Formula; Space group; Method; Bulk modulus [GPa]; experimental value
PbV2O6; P-31m; CHGNet 0.3.0 (machine-learned potential); 108; PbV2O6 (Pnma): bulk modulus 86.1 GPa (synchrotron powder X-ray diffraction under pressure in neon)
rhombohedral MgFr₄P₂; R3̄m, #166; PBEsol; 13; -
fcc copper; -; CHGNet 0.3.0 (machine-learned potential); 171; bulk modulus 137 GPa (fcc, 298 K)
tetragonal RhFe₃Hf₄; P4/mmm, #123; r2SCAN; 163; -